Calculated properties

compound  symmetry  system  method  remark  result  measured
SnHg2CdTe4  I-4  -  SG4  -  E_f -0.09 eV per atom  -
Sc2Ba2O5  P4/mmm  -  TM  -  cell volume per atom 15.7 Å^3/atom  -
Zn3CdCaSe5  Imm2  -  r²SCAN  without LO-TO splitting  highest-frequency Γ mode without LO–TO splitting 281 cm-1  -
SbS2  P21  -  r2SCAN+D3(BJ)  -  D_calc 4.289 g cm⁻³; average nearest-neighbor distance 2.317 Å; a-axis length 7.208 Å; b-axis lattice constant 10.33 Å; length of lattice vector c 8.058 Å; cell angle beta (conventional cell) 106.3 degrees  -
Al4Ag  R-3m  +2% [11-20] uniaxial strain  EAM (force field)  -  cell volume per atom 16.7 Å^3/atom  -
V6CN2  P312  -  HSE06  -  lowest zone-centre optic mode frequency (negative when imaginary) 216.1 cm-1  -
Mn4Fe  I4/m  4 GPa  LDA  -  net magnetization 0.00 μB per atom  -
Sn2Au2Ni  P-6m2  -  r2SCAN-L  -  E_f -0.04 eV per atom  -
In2Pt3W  P4/mmm  -  PET-OMat-S (machine-learned potential)  -  C44 25.81 GPa; Poisson's ratio ν_H in the Hill approximation 0.394; longitudinal sound speed in the polycrystalline material 3.675 km s⁻¹; isotropic aggregate V_S 1.535 km s⁻¹; Debye characteristic temperature from elastic data 200.0 K  -
anatase TiO2  I41/amd  -  PBEsol  -  a-axis length 3.773 Å; length of lattice vector c 9.564 Å; D_calc 3.896 g cm⁻³; average nearest-neighbor distance 1.930 Å; shortest bond length from O to its first coordination sphere 1.930 Å; maximum distance from O to its first-shell neighbors 1.985 Å  a = 3.785, c = 9.494 Å (powder XRD), density 3.84 g/cm³ (anatase)
Zn4SSe2Te  P-4m2  -  PBEsol  doubtful  mean electronic dielectric constant ε_∞ 7.635; orientation-averaged phonon thermal conductivity at 300 K 10.65 W m-1 K-1; lattice thermal conductivity perpendicular to the c axis at 300 K 11.81 W m-1 K-1; c-axis phonon thermal conductivity κ_ph at T = 300 K 8.345 W m-1 K-1; isotropic average of the lattice thermal conductivity tensor at 300 K in the absence of isotopic disorder 11.05 W m-1 K-1; long-wavelength index of refraction (isotropic average) 2.763  -
CdLiNaO2  P3m1  (11-20) in-plane biaxial strain of -3%  LDA  doubtful  mean electronic dielectric constant ε_∞ 4.559; long-wavelength index of refraction (isotropic average) 2.135  -
AlGa2As3  I-4m2  1.5 GPa  r²SCAN  -  cell volume per atom 22.4 Å^3/atom  -
InHgCuTe3  P1  -  r²SCAN  -  a-axis length 4.479 Å; b-axis lattice constant 6.360 Å; length of lattice vector c 7.774 Å; D_calc 6.594 g cm⁻³; average nearest-neighbor distance 2.659 Å; mean Te–neighbor distance (4 nearest neighbors) 2.756 Å  -
rhombohedral BiFeO3  R3c  -1% biaxial strain in the (0001) plane  PBEsol0  -  cell volume per atom 11.9 Å^3/atom  unstrained BiFeO3 (R3c): volume 12.36 Å³/atom (296 K, diffraction)
Au4Sn3GeAs4  P1  -  SevenNet-l3i5 (machine-learned potential)  -  E_f -0.06 eV per atom  -